First-principles data

Q: What does rVV10 give for Ge2TiCl8 (C2/m)?
A: The atomic volume is 26.3 Å³/atom.

Q: What does r2SCAN+SOC give for Sb3AlN3P (P3m1)?
A: The atomic volume is 21.0 Å³/atom.

Q: What does r2SCAN+D3(BJ)-ATM give for Hf2IrRh (Fm-3m)?
A: The atomic volume is 17.2 Å³/atom.

Q: What does PET-OMat-S (machine-learned potential) give for Ni3Sn4 (C2/m) (at 20 GPa)?
A: The atomic volume is 15.8 Å³/atom.
Measurements on Ni3Sn4 (C2/m) at ambient pressure find a volume of 17.86 Å³/atom (diffraction).

Task: estimate the PET-OMAD-S+D3(BJ) (machine-learned potential) result for ordered ZnS0.5Te0.5 (R3m) (+1% (10-10) biaxial strain).
Answer: atomic volume 22.9 Å³/atom

Q: What does GAM give for Ca2BiIO6 (R3)?
A: The atomic volume is 16.7 Å³/atom.

Task: estimate the PBEsol result for YGaN2 (P-4m2).
Answer: atomic volume 14.4 Å³/atom

Task: estimate the PBEsol result for FeSi (Pm-3m) (+2% (110) biaxial strain).
Answer: atomic volume 10.4 Å³/atom

Task: estimate the PET-OMAD-S (machine-learned potential) result for MgSe (R3m).
Answer: atomic volume 26.2 Å³/atom

Task: estimate the optB86b-vdW result for Hf2RhNi (P4/mmm).
Answer: atomic volume 16.4 Å³/atom

Q: What does MACE-MPA-0 (machine-learned potential) give for stannite Cu2ZnGeSe4 (-1% (001) biaxial strain)?
A: The atomic volume is 22.4 Å³/atom.
When unstrained Cu2ZnGeSe4 (I-42m) is measured, the volume is 21.73 Å³/atom (diffraction).

Task: estimate the SevenNet-0+D3(BJ) (machine-learned potential) result for BaSeSO6 (R3).
Answer: atomic volume 20.4 Å³/atom

Task: estimate the PBEsol result for Mg2Sc2Au4B (I4/mmm).
Answer: atomic volume 17.4 Å³/atom

Q: What does r2SCAN+rVV10 give for TaAu4 (I4/m)?
A: The atomic volume is 17.1 Å³/atom.

Q: What does r2SCAN give for Li3CuCl4 (I-42m)?
A: The atomic volume is 20.0 Å³/atom.

Task: estimate the MACE-MPA-0 (machine-learned potential) result for ordered Cs0.5K0.25Rb0.25AuSe (Imm2) (uniaxial [100] strain of -1%) (remark: doubtful: it relaxed to a cell whose proportions differ from the given one's by over 8%).
Answer: atomic volume 37.6 Å³/atom

Q: What does rMS-RPBEl give for MnNiAl (P4/nmm)?
A: The atomic volume is 11.4 Å³/atom.

Q: What does HSE06 give for Zr3SiSe (Cmcm) (+2.4% biaxial strain in the (001) plane)?
A: The atomic volume is 21.1 Å³/atom.

Q: What does EAM (force field) give for Ti2CuAl5 (Cmmm)?
A: The atomic volume is 16.4 Å³/atom.

Task: estimate the SevenNet-0 (machine-learned potential) result for Ba2Mg3Ge (R-3m).
Answer: atomic volume 30.0 Å³/atom

Q: What does r2SCAN+D3(BJ) give for AsSI (C2/m)?
A: The atomic volume is 27.8 Å³/atom.

Task: estimate the r2SCAN result for TiSi (P63/mmc).
Answer: atomic volume 14.8 Å³/atom

Task: estimate the r2SCAN result for Na2Li2CaP2 (R-3m) (uniaxial [1-100] strain of -1.6%).
Answer: atomic volume 19.3 Å³/atom

Q: What does PET-OMat-S (machine-learned potential) give for Sc4LiCu (Cmmm)?
A: The atomic volume is 20.5 Å³/atom.

Q: What does PET-OMAD-S (machine-learned potential) give for hexagonal diamond Sn (P6_3/mmc)?
A: The atomic volume is 34.8 Å³/atom.
When Sn (I41/amd) is measured, the volume is 27.06 Å³/atom (298 K, diffraction).

Task: estimate the PBEsol+SOC result for KIrS2 (R3m) (uniaxial [0001] strain of -1.5%).
Answer: atomic volume 19.6 Å³/atom

Task: estimate the MACE-MPA-0 (machine-learned potential) result for ScMnPb (P6_3/mmc).
Answer: atomic volume 20.8 Å³/atom

Q: What does rVV10 give for tetradymite-type Sb2SeTe2 (at 2 GPa)?
A: The atomic volume is 30.8 Å³/atom.
As measured, Sb2SeTe2 (R-3m) at ambient pressure has a volume of 30.32 Å³/atom (302 K, diffraction).

Q: What does PBEsol give for InBPSb (R3m)?
A: The atomic volume is 20.5 Å³/atom.

Task: estimate the PBEsol result for ZrIrCu (Cmcm).
Answer: atomic volume 16.0 Å³/atom

Q: What does PBEsol give for ordered ZrSi1.75Ge0.25 (Cm)?
A: The atomic volume is 16.5 Å³/atom.

Task: estimate the r2SCAN+D3(BJ) result for Ca2Ga2Se5 (P-3m1).
Answer: atomic volume 25.8 Å³/atom